Calculated properties

[DFT (PBEsol)] tetragonal Cr6N2RhRu (No. 123): density of states N(E) averaged over approximately EF ± 0.2 eV = 1.305 states/eV per atom
[PBE0] SiGe (R3m), +1% biaxial strain in the (0001) plane, other dimensions held: theoretical smallest valence-to-conduction band gap at the same k-point = 1.667 eV
[DFT (PBEsol)] CsMgF3 (Pm-3m): mean atomic volume = 14.6 Å^3/atom
[HSE06@PBE] cubic SrF2 (Fm-3m), -1% biaxial strain in the (110) plane: theoretical smallest valence-to-conduction band gap at the same k-point = 9.218 eV
[LAK] Al2SbAs (P-4m2): ΔHf = -0.37 eV/atom
[PET-MAD-S 1.6 (machine-learned potential)] monoclinic ordered Zr1.5Ti1.5CN2 (No. 8), uniaxial strain ∥ [010]: +3%, transverse dimensions constant: strain energy = 12.67 meV/atom, longitudinal stress in uniaxial tension (+) or compression (−) = 11.92 GPa
[PET-MAD-S 1.6 (machine-learned potential)] tetragonal CuSn (No. 123): mean atomic volume = 18.4 Å^3/atom; vs experimental value: CuSn (P63/mmc): volume 19.33 Å³/atom (diffraction)
[DFT (PBE)] α-vanadium pentoxide (No. 59): hole eff. mass (directional harmonic avg.) = 3.324 m0